Calculated properties

According to DFT-PBEsol, N substituting for O (3-fold site) in NaLa2C3O9F in P-6m2 (1 in 27) has a total spin moment per cell of 1 Bohr magnetons and a maximum local spin moment of 0.396 Bohr magnetons.

According to PBE0, Sb incorporated on the Ni sublattice (SbNi) in 2H-BaNiO3 in P6_3/mmc (1 of 12 replaced) has a total spin moment per cell of 1 Bohr magnetons and a maximum local spin moment of 0.689 Bohr magnetons.

According to optB88-vdW, MgTiGa2 in P4/mmm has a density of states within about 0.4 eV of the Fermi energy of 0.407 states/eV per atom.

At the DFT-HSE06 level, Sn incorporated on the Ta sublattice (SnTa) in trigonal C2MoNb2Ta in P3m1 (1 of 4 replaced) shows a density of states within about 0.4 eV of the Fermi energy of 0.264 states/eV per atom.

At the DFT-r2SCAN level, a hexagonal BiMg5(10-10) slab in P-62m (9.6 Å thick film) shows a nearest-neighbor distance averaged over all atoms of 3.090 angstrom, a film thickness measured between the outermost atomic centers of 7.938 angstrom and a minimum distance between any two atoms of 3.001 angstrom.

According to DFT (LDA), a neutral O interstitial in Y6In2CO in Fm-3m (30-atom cell) has a density of states within about 0.4 eV of the Fermi energy of 0.437 states/eV per atom.

According to GAM, hexagonal ordered Zr0.5Ti0.5B2 in P6/mmm (remark: doubtful: it includes the strain energy of another functional's geometry) has an E_f of -1.0 eV atom⁻¹.

According to r²SCAN+D3(BJ)+SOC, ZrPt2S6 in C2/m has a calculated electronic band gap of 1.2 eV.

At the DFT (LDA) level, monoclinic NiPdSb4 in P2_1/c (remark: doubtful: it includes the strain energy of another functional's geometry) shows an E_f of -0.2 eV atom⁻¹.

At the DFT (LDA) level, the neutral F self-interstitial (F_i) in tetragonal F6K3Zn in I4/m (30 atoms/cell) shows a density of states within about 0.4 eV of the Fermi energy of 0.658 states/eV per atom.

At the DFT-PBEsol level, a neutral Al-on-P antisite (AlP) (site 2 of 3) in trigonal ordered Ga0.625Al0.375P0.375As0.625 in P3m1 (48 atoms/cell) (remark: doubtful) shows a total spin moment per cell of 0.118 Bohr magnetons and a maximum local spin moment of 0.013 Bohr magnetons.

At the optB88-vdW level, monoclinic AsPd2Se in P2_1/c shows a density of states within about 0.4 eV of the Fermi energy of 0.484 states/eV per atom.

According to r²SCAN+rVV10, the (11-20) surface of MoNi2 in P6/mmm (10.1 Å film) has a calculated electronic band gap of 0.0 eV.

When undoped O4SnSr2 (Cmce) is measured, the optical gap is 4.6 eV (roughly, at an unstated temperature, by optical absorption). According to DD-RSH-CAM, Mn incorporated on the Sn sublattice (MnSn) in tetragonal O4SnSr2 in P4_2/ncm (1 of 4 replaced) has a calculated widest band gap in the vicinity of the Fermi level of 4.522 eV, a calculated gap between the highest occupied and lowest unoccupied levels of 4.522 eV, a total spin moment per cell of 3 Bohr magnetons and a maximum local spin moment of 3.031 Bohr magnetons.

At the DFT-r2SCAN level, rhombohedral AuNiSn6 in R-3 shows a lattice parameter a of 6.422 angstrom, a lattice parameter c of 16.12 angstrom, a density of 8.377 g/cc, a nearest-neighbor distance averaged over all atoms of 2.569 angstrom and a minimum distance between any two atoms of 2.532 angstrom.

At the PET-MAD-S 1.6 (machine-learned potential) level, a tetragonal Si6VW2(110) slab in I4/mmm (6.7 Å thick film) shows a surface formation energy of 2.4 J/m2.

At the DFT-HSE06 level, a cubic MoNbW2(110) slab in F-43m (11.2 Å thick film) (remark: doubtful: it includes the strain energy of another functional's geometry) shows a surface formation energy of 3.4 J/m2.

At the OFR2 level, hexagonal AgInNi2 in P-6m2 shows a density of states within about 0.4 eV of the Fermi energy of 0.974 states/eV per atom.

At the SCAN+rVV10 level, LiBaAlF6 in P312 (remark: doubtful) shows a direction-averaged hole mass mh (harmonic mean) of 3.236 m_0.

At the HSEsol level, double perovskite CoFeLa2O6 in R-3 shows a calculated electronic band gap of 2.9 eV.

At the DFT-PBEsol level, Ga incorporated on the Al sublattice (GaAl) in Heusler AlCo2Ti in Fm-3m (1 of 8 replaced) shows a density of states within about 0.4 eV of the Fermi energy of 0.578 states/eV per atom, a spin polarization near the Fermi level of 38.59 %, a total spin moment per cell of 7.756 Bohr magnetons and a maximum local spin moment of 0.576 Bohr magnetons.

At the DFT (LDA) level, a tetragonal AsSU(100) slab in P4/nmm (7.6 Å thick film) shows a workfunction of 4.2 eV.

According to HSEsol, trigonal Co5Ni3Ru2 in P3m1 has a density of states within about 0.4 eV of the Fermi energy of 0.453 states/eV per atom, a spin polarization near the Fermi level of -32.08 % and a maximum local spin moment of 2.154 Bohr magnetons.

At the DFT-HSE06 level, orthorhombic NbSnTi2 in Cmcm shows a calculated electronic band gap of 0.0 eV.

According to DFT-r2SCAN, MgPdAuZn5 in C2/m (remark: doubtful) has a MgPd2Zn5–MgAu2Zn5 mixing energy (Immm endmembers as reference) of 6.981 meV per atom.

According to GAM, a tetragonal AgCu5Zn4(110) slab in P4/mmm (6.2 Å thick film) (remark: doubtful: the cells may differ in a second way, such as a distortion that only some of them made, so their differences needn't come from the stated change) has a workfunction of 4.4 eV.

According to DFT-HSE06, monoclinic Au2Ba3Ge4 in C2/m has a calculated electronic band gap of 0.0 eV.

According to HSE12s, Cd substituting for Ag (site 1 of 3) in Pt3Ag5 in R-3m (1 in 20) has a density of states within about 0.4 eV of the Fermi energy of 0.297 states/eV per atom.

According to DFT-HSE06, a monoclinic GaInN3Y(001) slab in P2_1 (10.6 Å thick film) has a calculated minimum direct band gap of 2.221 eV.

According to DFT-PBEsol, a cubic ORa(110) slab in Fm-3m (22.1 Å thick film) has an ionization potential of 2.5 eV.

According to DFT-PBEsol, a neutral O vacancy (VO) (site 3 of 4) in α-As2Cu2O7 (44 atoms/cell) (remark: not the ground state; doubtful: the moment doesn't fit the electron count, so bands are partly filled on this k-mesh) has a density of states within about 0.4 eV of the Fermi energy of 0.262 states/eV per atom, a spin polarization near the Fermi level of -0.65 %, a total spin moment per cell of 3.855 Bohr magnetons and a maximum local spin moment of 0.594 Bohr magnetons.

According to DFT-r2SCAN, an orthorhombic GaMgPd(100) slab in Pnma (11.6 Å thick film) has a surface formation energy of 1.2 J/m2.